Simulation summary

GaS (gallium(II) sulfide) (space group No. 166) was studied in HSE06+D3, where its theoretical smallest valence-to-conduction band gap at the same k-point equals 2.683 eV. In the lab, GaS (3-layer polytype, R-3m) shows a band gap of 2.55 eV (film, room-temperature photoluminescence).
Within r2SCAN, TiSiC2 (space group R3m) is found to have a CBM effective mass of 0.79 m0.
LaY3O4F4 (space group No. 107) was studied in SevenNet-l3i5+D3(BJ) (machine-learned potential), where its incompressibility equals 120 GPa.
Within r2SCAN, SnGe4C (space group No. 119) (at 1 GPa) is found to have a lowest zone-center optical phonon frequency (negative if imaginary) of 56.96 cm-1.
Within r2SCAN, SrPdIn (space group C2/m) is found to have an electron-phonon coupling constant λ of 0.419 and an electronic mean free path ℓ at 300 K of 6.415 nm.
Ta2Nb2AsP3 (space group No. 8) was studied in SOGGA, where its mean atomic volume equals 15.7 Å^3/atom.
Within HSEsol, Y5Si2O12 (space group No. 12) is found to have a theoretical VBM–CBM gap of 0.00 eV.
Within HSE06, ZrVGe (space group No. 129) is found to have a theoretical VBM–CBM gap of 0.00 eV.
ScPtAg (space group No. 107) was studied in PET-OMat-S (machine-learned potential) (remark: without LO-TO splitting), where its top zone-centre optical mode equals 224 cm-1.
Within r2SCAN, Ag2CdGeTe4 (space group I-42m) is found to have an E_f of -0.21 eV/atom.
beta-gallium telluride (+2.4% uniaxial strain along [1-100], other dimensions held) was studied in HSE06+D3, where its theoretical VBM–CBM gap equals 0.93 eV. Measurements on GaTe (P63/mmc) find a smallest direct gap of 1.45 eV (film, optical transmission).
Within r2SCAN, CdAg2SnS4 (space group I-4) is found to have an E_f of -0.48 eV/atom. When CdAg2SnS4 (phase not stated) is measured, the formation enthalpy is -383.3 kJ/mol (298 K).